Computed values

* CdAl₄SbAs₃Se [Pm, #6], +1.5% isotropic strain within the (100) plane: r²SCAN orientationally averaged effective hole mass (harmonic average) 0.307 m0, E_strain 4.746 meV per atom, average in-plane normal stress (+ tensile, − compressive) 2.027 GPa
* manganese nickel zinc carbide Mn₂NiZnC [P4/mmm, #123], spin-parallel state: PBEsol magnetization M 0.8 μB per atom
* intermetallic Pt₂In [P6₃/mmc, #194]: rev-vdW-DF2 DOS within ~0.2 eV of EF 0.294 states/eV per atom
* CrTi₃C₂N₂ [P3m1, #156]: PBEsol atomic volume 9 Å3/atom
* intermetallic CrNb₄ [I4/m, #87]: MACE-MPA-0 (machine-learned potential) C44 4.84 GPa, polycrystalline Poisson's ratio ν (Hill average) 0.442
* double perovskite LiLa₂NbO₆: r²SCAN atomic volume 13 Å3/atom
* barium bismuth oxide Ba₂Bi₂O₅ [P2₁/c, #14], under 4.5 GPa: SCAN orientationally averaged effective hole mass (harmonic average) 1.444 m0
* intermetallic Hf₂Mo₃ [R3̄m, #166]: HSE03 calculated band gap Eg 0.0 eV
* intermetallic MnAu₃In [P2₁/m, #11]: PBEsol lowest zone-centre optic mode frequency (negative when imaginary) 38.20 1/cm
* paraelectric LiNbO₃: SevenNet-l3i5 (machine-learned potential) ΔEf -2.4 eV/atom; vs experiment: LiNbO3 (R3c): formation enthalpy = -1338 kJ/mol
* Ti2MnIr2PdAl2 [P-4m2], +2.4% biaxial strain in the (001) plane: PBEsol DOS within ~0.2 eV of EF 0.366 states/eV per atom, average in-plane normal stress (+ tensile, − compressive) 5.705 GPa
* hafnium nickel silicide Hf₂Ni₃Si₄ [P3̄m1, #164]: PBEsol ΔEf -0.5 eV/atom
* intermetallic Y₃Pd₂Mg [P4/mmm, #123]: SevenNet-0 (machine-learned potential) lowest zone-centre optic mode frequency (negative when imaginary) 52.23 1/cm
* zincblende CdSe, +2.4% (110) biaxial strain, out-of-plane dimension fixed: PBEsol calculated band gap Eg 0.3 eV; vs experiment: unstrained CdSe (sphalerite, F-43m): band gap = 1.7 eV (300 K, direct)
* calcium nickel oxide Ca₂NiO₄ [I4/mmm, #139], ferromagnetic configuration: HSE06 (remark: doubtful: the run may have ended in a false, metastable or unconverged electronic or spin state) maximum local spin moment 0.120 μ_B
* palladium silver arsenide Pd₅Ag₂As [I4/mmm, #139]: PBEsol+DMFT maximum PM-phase persistent d-shell moment 0.031 μ_B, maximum instantaneous local moment of a d shell 0.683 μ_B, quasiparticle mass enhancement 1.046
* lanthanum nickel oxide La₂Ni₂O₅ [C2/c, #15], under 6 GPa: HSE06 magnetization M 0.2 μB per atom
* intermetallic Fe₅Pt₂ [C2/m, #12]: PBEsol magnetization M 2.0 μB per atom
* PtZn2Ge [P63/mmc], +3% biaxial strain in the (0001) plane, other dimensions held: r²SCAN DOS within ~0.2 eV of EF 0.162 states/eV per atom, E_strain 29.04 meV per atom, average in-plane normal stress (+ tensile, − compressive) 9.006 GPa
* barium iron cobalt oxide BaFeCoO₆ [P312, #149], under 1.5 GPa: HSE06 C44 37.91 GPa, maximum local spin moment 2.622 μ_B, polycrystalline Poisson's ratio ν (Hill average) 0.324, longitudinal sound speed in the polycrystalline material 5.900 km/s, transverse sound velocity vt of the polycrystalline aggregate 3.014 km/s, θD from the mean sound velocity 427.1 K
* C₂H₆Cl₅TaTe [Cmc2₁, #36], strained +5.4% in shear between [010] and [001]: vdW-DF3-opt2 calculated direct gap Eg,dir 1.840 eV
* VMnFeAl [F-43m]: MS-PBEl (remark: doubtful) DOS within ~0.2 eV of EF 0.620 states/eV per atom, Fermi-surface average of vF 2.083 10⁵ m/s, degree of spin polarisation around EF -98.65 %, maximum local spin moment 1.198 μ_B
* orthorhombic antiperovskite Ca₃SiO [Pnma, #62], -2.25% [100] uniaxial strain, lateral dimensions fixed: HSE06 avg. NN distance rNN 2.494 Å, minimum distance from Si to its nearest neighbors 3.092 Å, first-shell Si bond distance (max.) 3.582 Å
* barium molybdenum vanadium oxide BaMoV₂O₈ [P3̄m1, #164]: PBEsol (remark: doubtful: two programs disagree under PBEsol) power reflection coefficient at 589 nm 6.547 %, k at 589 nm 0.260, k at 193 nm 0.755
* zincblende HgS: HSE06 atomic volume 26 Å3/atom; vs experiment: volume = 25.05 Å³/atom (diffraction)
* ordered Al₀.₅Ga₀.₅Te [Cm, #8]: r²SCAN+D3(BJ) atomic volume 31 Å3/atom
* ZnInAsTe [R3m, #160]: LDA atomic volume 28 Å3/atom
* intermetallic Hf₂Ni₂Au [P4/mbm, #127], -3% (100) biaxial strain, out-of-plane dimension fixed: r²SCAN (remark: doubtful) E_strain 38.06 meV per atom
* CS14 [R-3m], +1.5% biaxial strain in the (0001) plane: rVV10 atomic volume 26 Å3/atom; vs experiment: unstrained CS14 (R-3m): volume = 25.30 Å³/atom (diffraction)
* intermetallic Mn₃Pt₂PdNi₂ [Pmmm, #47]: r²SCAN magnetization M 1.7 μB per atom
* ScBi₂AlGaN₅ [Cm, #8]: PET-OMat-S (machine-learned potential) modulus of rigidity (Hill average) 32.61 GPa, aggregate Young's modulus Y (VRH) 88.90 GPa, polycrystalline Poisson's ratio ν (Hill average) 0.363, longitudinal sound speed in the polycrystalline material 4.689 km/s, transverse sound velocity vt of the polycrystalline aggregate 2.174 km/s, θD from the mean sound velocity 294.6 K
* intermetallic W₂Ru₇Co [P3m1, #156], strained +6.75% in shear between [11̄00] and [0001]: PBEsol magnetization M 0.0 μB per atom